Calculated properties

We ran DFT-LDA on wurtzite indium(III) antimonide (-1.5% isotropic strain within the (0001) plane) and found that its V/N is 33.2 Å³ per atom. As measured, unstrained InSb (F-43m) has a volume of 33.98 Å³/atom (diffraction).

When tetragonal In$_{3}$MnF$_{6}$ (P4/mnc) is calculated with PBE+U, the V/N is 17.4 Å³ per atom.

When BiRuO3 (P4mm) is calculated with DFT-LDA, the V/N is 12.3 Å³ per atom.

When LiCoPO4 (I-4) is calculated with PET-OMat-S (machine-learned potential), the V/N is 12.3 Å³ per atom. Experimentally, LiCoPO4 (Pnma) has a volume of 10.15 Å³/atom (243 K, diffraction).

We ran PET-MAD-S 1.6+D3(BJ) (machine-learned potential) on tetragonal Ba$_{2}$TiSnO$_{6}$ (P4/mmm) (-0.75% isotropic strain within the (110) plane) and found that its V/N is 13.2 Å³ per atom.

When orthorhombic AuBiSn$_{2}$O$_{6}$ (Pmm2) is calculated with DFT (PBE) (remark: doubtful), the V/N is 14.5 Å³ per atom.

We ran DFT (PBE) on trigonal LaAl$_{2}$Ge$_{2}$ (P-3m1) (-1.5% isotropic strain within the (0001) plane) and found that its V/N is 22.6 Å³ per atom. When unstrained LaAl2Ge2 (P-3m1) is measured, the volume is 22.43 Å³/atom (diffraction).

We ran DFT (PBE) on rhombohedral BeZnSeTe (R3m) and found that its V/N is 23.2 Å³ per atom.

We ran PET-OMAD-S (machine-learned potential) on orthorhombic ordered In$_{0.6}$Al$_{0.4}$P$_{0.4}$Sb$_{0.6}$ (Imm2) and found that its V/N is 28.3 Å³ per atom.

When monoclinic La$_{2}$ScTiO$_{6}$ (Pm) is calculated with DFT (PBEsol), the V/N is 15.3 Å³ per atom.

We ran PBE+D3 on tetragonal La$_{6}$ZnGeC$_{2}$ (P4/mmm) and found that its V/N is 27.3 Å³ per atom.

When SiO2 (P6222) (-2% biaxial strain in the (11-20) plane) is calculated with r2SCAN+D4, the V/N is 13.4 Å³ per atom. As measured, unstrained SiO2 (P6222) has a volume of 13.23 Å³/atom (diffraction).

We ran PET-MAD-S 1.6 (machine-learned potential) on tetragonal SrPdO$_{2}$ (P4/mmm) (+1% isotropic strain within the (100) plane) and found that its V/N is 14.3 Å³ per atom.

We ran DFT (PBEsol) on tetragonal CsKSnCl$_{6}$ (I-4m2) and found that its V/N is 29.1 Å³ per atom.

When orthorhombic HfNb$_{3}$N$_{4}$ (Pmm2) (+1.5% isotropic strain within the (010) plane) is calculated with DFT (PBEsol), the V/N is 10.9 Å³ per atom.

We ran PET-OMat-S (machine-learned potential) on monoclinic Co$_{3}$ZnF$_{8}$ (P2/m) (+1.5% [010] uniaxial strain) and found that its V/N is 12.2 Å³ per atom.